First-principles data

We ran DD-RSH-CAM with spin-orbit coupling on In3ScS6 [R3, no. 146] and found that its calculated band gap is 2.57 eV.

When Nb8SnSr15O24N8 [Cm, no. 8] is calculated with HSE06, the calculated band gap is 1.49 eV.

We ran HSEsol on Ag16BiAl15Te8Se24 [P1] and found that its calculated band gap is 1.90 eV.

We ran r2SCAN on Mn6LiGe6 [P6/mmm, no. 191] and found that its calculated band gap is 0.00 eV.

When Cu2ZnSnTe3S [Cm] is calculated with r2SCAN+rVV10, the calculated band gap is 0.00 eV.

We ran HSE06 on Zr7GeO16 [P1, no. 1] and found that its calculated band gap is 5.31 eV.

When K7LiCa8Bi8Cl48 [P-3] (no spin) is calculated with HSEsol, the calculated band gap is 5.11 eV.

As measured, V2Ta (Fd-3m) has a band gap of 0 eV (C-15, a metal, no gap). We ran r2SCAN on C15 V2Ta [Fd-3m, no. 227] and found that its calculated band gap is 0.00 eV.

We ran HSE06 on RuAl20Y11O48 [F222, no. 22] and found that its calculated band gap is 2.93 eV.

When Sr3(BO3)2 [R-3c] is calculated with DD-r2SCANH with spin-orbit coupling, the calculated band gap is 8.15 eV.

We ran HSE06 on Al3Sr3N5 [P-1, no. 2] and found that its calculated band gap is 3.39 eV.

We ran r2SCAN on GaAu4 [P21/m, no. 11] and found that its calculated band gap is 0.00 eV.

We ran HSE06 on NiTlNaF6 [P-31c, no. 163] and found that its calculated band gap is 3.94 eV.

We ran HSE06 on Bi2SeS2 [Pnma, no. 62] and found that its calculated band gap is 1.61 eV.

In experiments on ZrO2 (P21/c), the band gap is 5.5 eV. When ferroelectric orthorhombic ZrO2 is calculated with HSE06, the calculated band gap is 5.54 eV.

In experiments on Bi2Te2Se (R-3m), the band gap is 0.3 eV (n-type). When tetradymite-type Bi2Te2Se [R-3m] is calculated with evGW0, the calculated band gap is 0.78 eV.

In experiments on NbLiO3 (R3c), the band gap is 4.0 eV (approximate). We ran G0W0 with spin-orbit coupling on ferroelectric NbLiO3 and found that its calculated band gap is 5.34 eV.

We ran r2SCAN+rVV10 on In2AlN3 [Imm2] and found that its calculated band gap is 0.91 eV.

When CaNiSi2O6 [C2/c] is calculated with HSE06, the calculated band gap is 5.98 eV.

We ran HSE06 on Ca2Ga2Se2S3 [P1] and found that its calculated band gap is 2.73 eV.

We ran HSE06 on NiBa3O4 [R-3c, no. 167] and found that its calculated band gap is 3.54 eV.

In the lab, Ta2ZnO6 (Pbcn) shows a band gap of 4.36 eV. When Ta2ZnO6 [Pbcn, no. 60] is calculated with HSE06, the calculated band gap is 5.47 eV.

We ran r2SCAN+rVV10 on Y5Rh2Bi [I4/mcm] and found that its calculated band gap is 0.00 eV.

When 2H delafossite CoAgO2 is calculated with HSE06, the calculated band gap is 2.76 eV.

When ordered Ga1.75Al0.25O3 [P-1, no. 2] is calculated with HSE06, the calculated band gap is 4.38 eV.

When SnTlS3 [P-1, no. 2] is calculated with HSE06, the calculated band gap is 2.01 eV.

We ran r2SCAN on GaNiLa2Si2 [Pmm2, no. 25] and found that its calculated band gap is 0.00 eV.

We ran r2SCAN on Zr15MnO32 [P1, no. 1] and found that its calculated band gap is 1.96 eV.

When ScSbTe3 [R3m] is calculated with HSE06, the calculated band gap is 0.95 eV.

We ran r2SCAN+rVV10 on Al15MnSb12As4 [R3m, no. 160] and found that its calculated band gap is 0.00 eV.

We ran G0W0 with spin-orbit coupling on Pb2MgB2O6 [C2/c, no. 15] and found that its calculated band gap is 4.37 eV.

When ZrBaTeO6 [P312, no. 149] is calculated with HSE06, the calculated band gap is 4.38 eV.